First-principles data

When a (010)-oriented surface of Ba2ZnSn [P2_1/m] (9.6 Å film) is calculated with DFT-r2SCAN, the ionization potential is 2.46 eV. We ran WC on a (010)-oriented surface of InAlPAs [Cm] (6.1 Å film) and found that its ionization potential is 5.28 eV. When the (100) surface of ZnVO3 [Pnma] (5.1 Å film) is calculated with DFT-PBEsol, the ionization potential is 4.11 eV. When a (11-20)-oriented surface of Ba4CaTe5 [R-3m] (4.8 Å film) is calculated with DFT-PBEsol, the ionization potential is 4.46 eV. We ran DFT (LDA) on the (11-20) surface of Ca4MgTe5 [R-3m] (6.6 Å film) and found that its ionization potential is 4.25 eV. When a (010)-oriented surface of MgSiPAs [Cc] (8.3 Å film) is calculated with DFT-HSE06, the ionization potential is 5.64 eV. When the (001) surface of LuVO4 [P2/c] (5.1 Å film) is calculated with DFT-PBEsol, the ionization potential is 7.49 eV. When a (100)-oriented surface of Ba2CdBi2 [Cmc2_1] (5.0 Å film) is calculated with HSEsol, the ionization potential is 3.04 eV. When a film, in (10-10) orientation, of AlSiO3 (about 8 Å thick (on the ordered crystal's own axes), with Te for the outermost O) is calculated with DFT-r2SCAN, the ionization potential is 3.72 eV. We ran r2SCAN+D3(BJ) on a (010)-oriented surface of Ba3MoO6 [C2/m] (6.0 Å film) and found that its ionization potential is 4.33 eV. We ran DFT-PBEsol on a (100) film of SrO2 (about 10 Å thick, with Se for the outermost O) and found that its ionization potential is 5.04 eV. We ran DFT-HSE06 on a (100)-oriented surface of Rb2K2OBr2 [I4/mmm] (10.3 Å film) and found that its ionization potential is 3.38 eV. When a (11-20) film of Rb4BeP2 (about 9 Å thick (on the ordered crystal's own axes), with Sn for the outermost Be) is calculated with vdW-DF3-opt1, the ionization potential is 2.86 eV. When the (100) surface of Si2CGe [Fmm2] (12.2 Å film) is calculated with DFT-r2SCAN, the ionization potential is 4.99 eV. When a free-standing 2D crystal of W2Mo3S10 [Cm] (2 layers) is calculated with vdW-DF-cx (remark: doubtful), the ionization potential is 5.54 eV. When a (010)-oriented surface of Al2NP [Cm] (3.5 Å film) is calculated with r2SCAN+D4, the ionization potential is 6.18 eV. We ran r2SCAN+rVV10 on a (11-20)-oriented surface of In4AlN3P2 [R3m] (7.3 Å film) and found that its ionization potential is 5.30 eV. When a sheet of Sb4S3Te3 [P2/m] (1 layer) is calculated with HSE06+D3(BJ), the ionization potential is 5.18 eV. We ran DFT-r2SCAN on a (11-20)-oriented surface of LiSnBr3 [R3c] (10.8 Å film) and found that its ionization potential is 6.52 eV. We ran DFT-PBEsol on a (100)-oriented surface of Mg4MnSTe4 [I-4] (9.8 Å film) and found that its ionization potential is 5.12 eV. When the neutral Te vacancy (V_Te) (next to 3 In) in a sheet of InSbSeTe2 (35-atom cell) is calculated with DFT-HSE06 (remark: doubtful), the ionization potential is 4.71 eV. We ran DFT-r2SCAN on a (11-20)-oriented surface of HgBiAs [R3m] (6.0 Å film) and found that its ionization potential is 4.58 eV. When the (010) surface of In3BAs2Sb2 [Cm] (6.3 Å film) is calculated with DFT-PBEsol, the ionization potential is 4.80 eV. Experimentally, ZrS2 (P-3m1) has an ionisation energy of 6.9 eV (single crystal, (001) face, photoemission threshold). We ran EV93 on a (100)-oriented surface of ZrS2 [P2_1/m] (14.4 Å film) and found that its ionization potential is 5.72 eV. We ran DFT-PBEsol on a (100)-oriented surface of MgSeO3 [Pnma] (5.9 Å film) and found that its ionization potential is 6.73 eV. When the (001) surface of KTaO3 [C2/c] (10.5 Å film) is calculated with HISS, the ionization potential is 7.76 eV. We ran DFT (LDA) on a free-standing 2D crystal of SbS2 [C2/m] (2 layers) (remark: doubtful) and found that its ionization potential is 5.36 eV. In the lab, Fe2O3 (hematite (alpha, corundum type), R-3c) shows an ionisation energy of 6.6 eV (film, photoelectron spectroscopy). We ran DFT-HSE06 on a (100)-oriented surface of Rh2O3(II)-type Fe2O3 (6.9 Å film) and found that its ionization potential is 5.23 eV. When a (100)-oriented surface of BaMgSnAs2 [Cmc2_1] (9.1 Å film) is calculated with DFT-HSE06, the ionization potential is 3.28 eV. We ran rev-vdW-DF2 on a free-standing 2D crystal of AsP5 [Cm] (2 layers) (remark: doubtful) and found that its ionization potential is 5.04 eV. We ran HISS on a sheet of Co2TeO3Cl2 and found that its ionization potential is 8.65 eV. When a (100) film of YAl3O6 (about 10 Å thick (on the ordered crystal's own axes), with In for the outermost Al) is calculated with DFT-r2SCAN (remark: doubtful: the cells may differ in a second way, such as a distortion that only some of them made, so their differences needn't come from the stated change), the ionization potential is 5.00 eV.